Simulation summary

Task: estimate the DFT (PBE) result for Mg4Zn3HgSe2Te6 [#8].
Answer: theoretical density 4.743 g/cm^3, mean nearest-neighbour distance 2.644 Å, lattice parameter a 12.55 Å, cell length b 8.905 Å, c 8.884 Å and conventional unit cell angle β 90.07 °

Task: estimate the DFT (PBEsol) result for a substitutional Hf impurity at the Zr site in ZrTiN2 [#166] (25% Hf substitution).
Answer: lattice parameter a 3.100 Å, c 30.29 Å, average distance from the impurity site to the 6 nearest atoms 2.210 Å and relative change in mean atomic volume -0.406 %

In the lab, bulk BeTe (zinc blende, F-43m) shows a band gap of 2.8 eV (300 K, indirect, optical reflection).
Q: What does LAK give for the (110) surface of BeTe [F-43m] (9.9 Å film)?
A: The calculated energy band gap is 2.11 eV.

Q: What does DFT (PBEsol) give for InGa2AlAs4 [#8]?
A: The ΔHf is -0.29 eV atom⁻¹.

Q: What does DFT (PBE) give for Hf3ZrO8 [#121]?
A: The calculated maximum gap around the Fermi energy is 4.340 eV and the calculated ε(lowest unoccupied) − ε(highest occupied) is 4.340 eV.

Q: What does DFT (PBEsol) give for a substitutional Au impurity at the Pd site in Fe2PtPd [#65] (12.5% Au substitution) (remark: doubtful: differences from other cells or methods may come from unequal k-meshes, smearings or other settings)?
A: The total spin moment ms of the cell is 51.86 μB and the largest atomic spin magnetic moment is 2.878 μB.

Q: What does DFT (PBE) give for a neutral vacant Y site in NaCl-type yttrium monoarsenide (32-atom simulation cell)?
A: The electronic density of states near the Fermi level (within about 0.4 eV) is 0.273 states/eV per atom.

Task: estimate the PW91 result for a two-dimensional (2D) nanosheet of HfSeTe.
Answer: vacuum work function 4.77 eV

Task: estimate the HSE06 hybrid DFT result for the (11-20) facet of AuCu3OS [#160] (6.6 Å slab).
Answer: valence band maximum below the vacuum level 5.98 eV

Q: What does DFT (PBEsol) give for a substitutional Ga impurity at the Ge site in Cu2FeGeS4 [#121] (1 out of 4)?
A: The lattice parameter a is 5.258 Å, the c is 10.42 Å and the relative change in mean atomic volume is 0.117 %.

Q: What does PBE+D3(BJ) give for W2S3Se [Cm]?
A: The volume per atom is 18.0 Å³ per atom.

Experiment gives Mg2SiO4 (forsterite, Pnma) a band gap of 8.7 eV (300 K, normal-incidence specular reflectance).
Task: estimate the r2SCAN meta-GGA result for spinel dimagnesium silicate.
Answer: calculated energy band gap 5.99 eV

Task: estimate the vdW-DF-cx result for a neutral native Si interstitial in ScNbSi2 [#26] (32-atom simulation cell).
Answer: electronic density of states near the Fermi level (within about 0.4 eV) 0.383 states/eV per atom

Measurements on bulk CdCl2 (R-3m) find a band gap of 6.4 eV (single crystal, near-normal-incidence reflectance).
Task: estimate the PBE+D3(BJ) result for a two-dimensional (2D) nanosheet of cadmium(II) chloride (CdCl2) [#166] (2-layer).
Answer: calculated minimum vertical band gap 3.766 eV

Q: What does DFT (PBE) give for the (010) facet of Ti2SiGe [#187] (5.2 Å slab)?
A: The electronic density of states near the Fermi level (within about 0.2 eV) is 0.868 states/eV per atom.

Q: What does DFT (PBE) give for the (10-11) facet of 3R-calcium disilicide [#166] (16.1 Å slab) (remark: doubtful: it includes the strain energy of another functional's geometry)?
A: The γ_surf is 0.93 J/m2.